First-principles data

Experiment gives Fe2AlB2 (orthorhombic Fe2AlB2 type, Cmmm) an ordered moment of 1.4 μB (for Fe, neutron powder diffraction). At the HSE06 level, Fe2AlB2 [P4/mbm] shows a density of electronic states g(E) within roughly 0.4 eV on either side of the Fermi level of 0.151 states/eV per atom, a spin polarization near EF of -4.74 % and a maximum local spin moment of 1.773 Bohr magnetons. According to HSE06, neutral antisite B on the Ni sublattice (B_Ni) (12-fold site) in Ni6BSi2 [P31m] (27-atom cell) has a density of electronic states g(E) within roughly 0.4 eV on either side of the Fermi level of 0.202 states/eV per atom. According to HISS, neutral antisite Ta on the Te sublattice (Ta_Te) (site 2 of 3) in TaW3S5Te3 [Pm] (24-atom cell) has a density of electronic states g(E) within roughly 0.4 eV on either side of the Fermi level of 0.120 states/eV per atom. At the rMS-RPBEl level, Sc2IrPd3Si4 [P-4m2] shows a density of electronic states g(E) within roughly 0.4 eV on either side of the Fermi level of 0.401 states/eV per atom. According to rVV10, Mn-site Al (Al_Mn) in MnTe2 [Cmcm] (1 in 8) has a density of electronic states g(E) within roughly 0.4 eV on either side of the Fermi level of 0.411 states/eV per atom, a spin polarization near EF of 6.63 %, a total spin magnetic moment of the cell of 3.098 Bohr magnetons and a maximum local spin moment of 3.262 Bohr magnetons. According to HISS, BaZnAlSi2 [I-4m2] has a density of electronic states g(E) within roughly 0.4 eV on either side of the Fermi level of 0.299 states/eV per atom. According to HSE06, Pd-site In (In_Pd) in RhPd3As8 [R-3] (1 in 6) has a density of electronic states g(E) within roughly 0.4 eV on either side of the Fermi level of 0.259 states/eV per atom. According to r2SCAN, CuNi2TeO6 [R3] (remark: doubtful: the cells may differ in a second way, such as a distortion that only some of them made, so their differences needn't come from the stated change) has a density of electronic states g(E) within roughly 0.4 eV on either side of the Fermi level of 0.279 states/eV per atom. According to PBEsol, Rh-site Pt (Pt_Rh) (next to 10 Ir and 2 Rh) in Ir5Rh3 [Cmmm] (1 in 12) has a density of electronic states g(E) within roughly 0.4 eV on either side of the Fermi level of 1.086 states/eV per atom. According to r2SCAN, neutral antisite Hf on the Ti sublattice (Hf_Ti) in ordered Hf0.25Zr0.5Ti0.25N [I-4m2] (32-atom cell) has a density of electronic states g(E) within roughly 0.4 eV on either side of the Fermi level of 0.362 states/eV per atom. At the r2SCAN level, a neutral Ga vacancy (V_Ga) in Au5AgGa2 [I4/mcm] (32-atom cell) shows a density of electronic states g(E) within roughly 0.4 eV on either side of the Fermi level of 0.257 states/eV per atom. According to r2SCAN+D3(BJ)-ATM, Bi-site W (W_Bi) in Sc5Bi3S [P6_3/mcm] (16.7% W) has a density of electronic states g(E) within roughly 0.4 eV on either side of the Fermi level of 0.576 states/eV per atom. At the r2SCAN-L level, a neutral O vacancy (V_O) (site 3 of 4) in Ba3ZrTa2O9 [P4/mmm] (30-atom cell) shows a density of electronic states g(E) within roughly 0.4 eV on either side of the Fermi level of 0.298 states/eV per atom. At the HSE12 level, a neutral Se vacancy (V_Se) in Y6Te3Se2 [C2/m] (33-atom cell) shows a density of electronic states g(E) within roughly 0.4 eV on either side of the Fermi level of 0.479 states/eV per atom. According to r2SCAN+SOC, ZrPtGa2 [Pnma] has a density of electronic states g(E) within roughly 0.4 eV on either side of the Fermi level of 0.225 states/eV per atom. According to r2SCAN, Sc4FeRh3 [I4/mmm] has a density of electronic states g(E) within roughly 0.4 eV on either side of the Fermi level of 0.401 states/eV per atom. At the PBEsol level, Al-site Zn (Zn_Al) in Sr3Pt4Al4 [I-42m] (1 in 12) shows a density of electronic states g(E) within roughly 0.4 eV on either side of the Fermi level of 0.456 states/eV per atom. At the r2SCAN+rVV10 level, Se-site I (I_Se) (site 2 of 2) in Pt3Se4 [R-3m] (1 in 16) shows a density of electronic states g(E) within roughly 0.4 eV on either side of the Fermi level of 0.310 states/eV per atom. According to PBEsol, Ga-site In (In_Ga) in Sc4Pt3Ga [R-3m] (1 in 4) has a density of electronic states g(E) within roughly 0.4 eV on either side of the Fermi level of 0.656 states/eV per atom. At the PBEsol level, Hg-site Cd (Cd_Hg) in HgGeSe [P3m1] (1 in 9) shows a density of electronic states g(E) within roughly 0.4 eV on either side of the Fermi level of 0.227 states/eV per atom. According to PBEsol, Ta3PbS6 [P6_3/mcm] has a density of electronic states g(E) within roughly 0.4 eV on either side of the Fermi level of 0.307 states/eV per atom. According to LDA, ZrNi2Si6 [Immm] has a density of electronic states g(E) within roughly 0.4 eV on either side of the Fermi level of 0.413 states/eV per atom. At the optB88-vdW level, Se-site Br (Br_Se) (next to 2 Au and 1 Mn) in MnAuSe4 [P2/m] (6.25% Br) shows a density of electronic states g(E) within roughly 0.4 eV on either side of the Fermi level of 0.430 states/eV per atom, a spin polarization near EF of -43.52 %, a total spin magnetic moment of the cell of 7.343 Bohr magnetons and a maximum local spin moment of 2.194 Bohr magnetons. According to r2SCAN, BaZn2Ga6 [P4/mmm] (remark: doubtful) has a density of electronic states g(E) within roughly 0.4 eV on either side of the Fermi level of 0.328 states/eV per atom.